First-principles data

Task: estimate the DFT (PBEsol) result for AlB2-type YB2 (P6/mmm) (-0.75% biaxial strain in the (10-10) plane).
Answer: atomic volume 11.7 Å³ per atom
Measurements on unstrained YB2 (P6/mmm) find a volume of 12.12 Å³/atom (diffraction).

Q: What does DFT (PBEsol) give for Hg4Se3S (P-43m)?
A: The atomic volume is 28.1 Å³ per atom.